Simulation summary

At the DFT-HSE06 level, monoclinic C<sub>13</sub>H<sub>11</sub>Br<sub>2</sub>N<sub>2</sub>Sb in Cm, no. 8 (under biaxial strain of -1% in the (001) plane) (remark: doubtful: the cell may not be fully relaxed) shows a mean electron mass of 2.97 m_e.

At the SevenNet-l3i5+D3(BJ) (machine-learned potential) level, triclinic C<sub>16</sub>H<sub>11</sub>BrO in P1, no. 1 shows a volume of 10 Å³/atom.

According to DFT (LDA), triclinic Cu<sub>2</sub>C<sub>3</sub>S<sub>3</sub> in P-1, no. 2 (at 12 gigapascals) has a density of states within about 0.4 eV of the Fermi level of 0.282 states/eV per atom.

According to PET-OMat-S (machine-learned potential), trigonal LiSmAu<sub>2</sub>P<sub>2</sub> in P-3m1, no. 164 has an elastic constant C44 of 6.92 GPa and a Poisson's ratio (Hill average) of 0.357.

According to rVV10, tetragonal carbon diselenide (CSe<sub>2</sub>) in P4<sub>2</sub>/mnm, no. 136 (shear strain of +1.5% between the [110] and [001] directions) (remark: doubtful) has a mean electron mass of 0.82 m_e.

At the LAK level, Ta3ReS8 in P-6m2, #187 (+4.5% equibiaxial strain in (0001), other strain components zero) shows a density of states within about 0.4 eV of the Fermi level of 0.584 states/eV per atom.

At the DFT-PBEsol level, tetragonal PbCd<sub>2</sub>SeTe<sub>2</sub> in I4/mmm, no. 139 (constrained to the PbGe<sub>2</sub>SeTe<sub>2</sub> lattice) shows a density of states within about 0.2 eV of the Fermi level of 0.314 states/eV per atom.

At the SG4 level, monoclinic La<sub>4</sub>GeP<sub>2</sub>Se in P2/m, no. 10 shows a density of states within about 0.4 eV of the Fermi level of 0.345 states/eV per atom.

In experiments on Ag3Sn (ε, Pmmn), the formation enthalpy is -16.7 kJ/mol (298 K, nominal composition Ag0.744Sn0.256, tin solution calorimetry). At the r²SCAN-L level, hexagonal Ag<sub>3</sub>Sn in P6<sub>3</sub>/mmc, no. 194 shows an energy of formation of 0.0 eV/atom.

According to DFT-r2SCAN, Pd4Ag in R-3m (-1% uniaxial strain along [11-20]) has a calculated band gap of 0.0 eV.

Measurements on CsHP2MoO9 (P21/c) find a volume of 15.16 Å³/atom (diffraction). According to DFT-PBEsol, monoclinic CsHP<sub>2</sub>MoO<sub>9</sub> in P2<sub>1</sub>/c, no. 14 has a volume of 16 Å³/atom.

According to DFT-r2SCAN, hexagonal Hf<sub>6</sub>GeAs<sub>2</sub> in P-62m, no. 189 (ordering with P-62m symmetry, 42% of pairs unlike) has a volume of 19 Å³/atom.